Simulation summary

- NaB6 (space group Pm-3m): r2SCAN highest Γ-point phonon frequency without LO–TO splitting 1316 cm⁻¹, minimum optical vibrational frequency 140 cm⁻¹, root mean square phonon frequency ω_rms 666 cm⁻¹
- Cs2ZrF6 (space group Fm-3m): PBEsol highest Γ-point phonon frequency without LO–TO splitting 568 cm⁻¹
- LiI·H2O (space group No. 51): r2SCAN+rVV10 highest Γ-point phonon frequency without LO–TO splitting 3527 cm⁻¹, Raman scattering efficiency of the strongest peak in the 120–400 cm⁻¹ range 26.7 10⁻⁹ per cm and steradian, total Raman efficiency S_tot in the 120–400 cm⁻¹ window without LO lines 55.7 10⁻⁹ per cm and steradian, integrated intensity of the strongest Raman peak between 120 and 400 cm⁻¹ relative to the whole spectrum 4 %
- NaCON (space group No. 167): r2SCAN highest Γ-point phonon frequency without LO–TO splitting 1600 cm⁻¹, dominant Raman peak position (120–400 cm⁻¹ window) 162 cm⁻¹, Raman scattering efficiency of the strongest peak in the 120–400 cm⁻¹ range 46.1 10⁻⁹ per cm and steradian, total Raman efficiency S_tot in the 120–400 cm⁻¹ window without LO lines 69.1 10⁻⁹ per cm and steradian, integrated intensity of the strongest Raman peak between 120 and 400 cm⁻¹ relative to the whole spectrum 25 %
- CaCo2Ge2 (space group I4/mmm): r2SCAN highest Γ-point phonon frequency without LO–TO splitting 306 cm⁻¹, minimum optical vibrational frequency 153 cm⁻¹, ν(Ca) for oscillation in unison with its own images 178 cm⁻¹
- Ni2LaH4 (space group No. 65): r2SCAN highest Γ-point phonon frequency without LO–TO splitting 1497 cm⁻¹, minimum optical vibrational frequency 40 cm⁻¹, ν(H) for oscillation in unison with its own images 1176 cm⁻¹
- RbGaH4 (space group P4/nmm), window: 1500 3000: PBEsol highest Γ-point phonon frequency without LO–TO splitting 1826 cm⁻¹
- YAlC (space group Cmcm): r2SCAN highest Γ-point phonon frequency without LO–TO splitting 599 cm⁻¹, minimum optical vibrational frequency 157 cm⁻¹, root mean square phonon frequency ω_rms 342 cm⁻¹
- BaN3Cl (space group No. 11): r2SCAN highest Γ-point phonon frequency without LO–TO splitting 2142 cm⁻¹, dominant Raman peak position (120–400 cm⁻¹ window) 201 cm⁻¹, Raman scattering efficiency of the strongest peak in the 120–400 cm⁻¹ range 276.3 10⁻⁹ per cm and steradian, total Raman efficiency S_tot in the 120–400 cm⁻¹ window without LO lines 647.5 10⁻⁹ per cm and steradian, integrated intensity of the strongest Raman peak between 120 and 400 cm⁻¹ relative to the whole spectrum 35 %
- KBrF4 (space group I4/mcm): r2SCAN+rVV10 highest Γ-point phonon frequency without LO–TO splitting 518 cm⁻¹, dominant Raman peak position (120–400 cm⁻¹ window) 130 cm⁻¹, Raman scattering efficiency of the strongest peak in the 120–400 cm⁻¹ range 75.1 10⁻⁹ per cm and steradian, total Raman efficiency S_tot in the 120–400 cm⁻¹ window without LO lines 199.3 10⁻⁹ per cm and steradian, integrated intensity of the strongest Raman peak between 120 and 400 cm⁻¹ relative to the whole spectrum 16 %; vs experimental value: highest zone-centre phonon 530 cm⁻¹ (Raman spectroscopy)
- RhV3H (space group No. 221): r2SCAN+rVV10 highest Γ-point phonon frequency without LO–TO splitting 1251 cm⁻¹, minimum optical vibrational frequency 141 cm⁻¹, ν(H) for oscillation in unison with its own images 1245 cm⁻¹